Ga2Ge2O7 [C2/m] | PBEsol | softest optical mode frequency at q = 0 (negative if unstable) -26.94 1/cm
Hf2ZrS2Se4 [C2/m], sheet, 1 layer | rVV10 | EA 5.2 eV
VFe4Al3 [P4/mmm], Pt-for-Fe substitution (Pt_Fe) (14-fold site), 1 in 16 | PBEsol | lattice constant a 2.850 Å | lattice parameter c 11.41 Å | average bond length at the dopant site (14 nearest neighbors) 2.676 Å | ΔV_atom/V_atom 1.537 %
CuAlSe2 [P4_2/m], (101)-oriented surface, 8.3 Å film | HSE12 | computed bandgap 3.4 eV [lab value: bulk CuAlSe2 (I-42d): band gap 2.5 eV (optical absorption and thermoreflectance)]